- VI$_2$ (P$\bar{3}$m1): PBE+D3 calculated density 5.60 g/cc [experimental value: density 5.26 g/cm³]
- Nb$_3$W$_{17}$ (R3m): r2SCAN meta-GGA compression modulus 298 GPa
- MnVO$_2$F$_4$ (P1): r2SCAN+U compression modulus 32 GPa
- RbMn$_2$Zn$_2$As$_3$ (P4mm): r2SCAN+rVV10 E$_{form}$ -0.47 eV/atom
- Ca$_3$CuSi$_5$ (P$\bar{6}$2m): r2SCAN meta-GGA calculated density 2.97 g/cc, decomposition energy (negative if stable) 12 meV atom⁻¹, cohesive energy of the solid 4.23 eV/atom, electronic density of states at the Fermi level N(E$_F$) 0.24 per eV per atom
- Pa$_2$Ti (R$\bar{3}$m): GGA-PBE E$_{form}$ 0.06 eV/atom
- LaCoNi$_4$ (P6/mmm): r2SCAN meta-GGA E$_{form}$ -0.14 eV/atom [experimental value: LaCoNi4 (CaCu5 type, P6/mmm): formation enthalpy -147.3 kJ/mol, or -0.2544 eV/atom (298 K)]
- LiAgIn2Se4 (I-4): HSE06 hybrid DFT calculated VBM–CBM gap 1.78 eV
- Hf$_5$Sn$_2$Se$_{12}$ (R$\bar{3}$m): r2SCAN+rVV10 calculated density 6.84 g/cc, decomposition energy (negative if stable) 28 meV atom⁻¹, cohesive energy of the solid 5.12 eV/atom
- ZnAl2Te4 (I-42m): r2SCAN+rVV10 magnetic moment per atom 0.00 Bohr magnetons per atom
- Na2TiTeO6 (R3): GGA-PBE calculated density 4.07 g/cc, decomposition energy (negative if stable) -31 meV atom⁻¹, cohesive energy of the solid 4.79 eV/atom
- SrCaSn (Pnma): GGA-PBE volume per atom 35.4 Å³ per atom [experimental value: volume 35.12 Å³/atom (diffraction)]
- Cs$_3$MnF$_5$ (P6$_3$/mcm): r2SCAN+U volume per atom 21.4 Å³ per atom
- K$_3$Mn$_4$O$_8$ (C2/m): r2SCAN meta-GGA volume per atom 12.9 Å³ per atom
- Y$_4$PtCd (F$\bar{4}$3m): r2SCAN meta-GGA magnetic moment per atom 0.00 Bohr magnetons per atom
- Lu$_3$O$_4$Cl (P4/mmm): r2SCAN meta-GGA E$_{form}$ -3.45 eV/atom
- Na3PSe2S2 (P21212): r2SCAN meta-GGA calculated density 2.91 g/cc, decomposition energy (negative if stable) 6 meV atom⁻¹, cohesive energy of the solid 3.18 eV/atom
- BaCoF$_6$ (R$\bar{3}$m): r2SCAN+U magnetic moment per atom 0.00 Bohr magnetons per atom
- Cs2ZrF6 (P63mc), gap: HSE06: the Bethe-Salpeter equation (on r2SCAN's bands, from HSE06's gap) first bright exciton energy (based on the HSE06 gap) 5.97 eV
- GaTaF$_6$ (Fm$\bar{3}$m): PBE0 E$_{form}$ -3.01 eV/atom
- AlF$_3$ (R32): r2SCAN meta-GGA magnetic moment per atom 0.00 Bohr magnetons per atom
- Li$_4$SrP$_2$ (R$\bar{3}$m): HSE06 hybrid DFT calculated VBM–CBM gap 1.65 eV
- Cs$_2$CdGe (P$\bar{6}$m2): r2SCAN meta-GGA site magnetic moment (max.) 0.13 μ_B, saturation magnetization 0.03 T, absolute value of the spin polarization at E$_F$ 23 %, energy gain of the FM state over the most stable alternative spin configuration 1 meV per magnetic atom
- CoF$_2$ (P4$_2$/mnm): r2SCAN meta-GGA magnetic moment per atom 0.00 Bohr magnetons per atom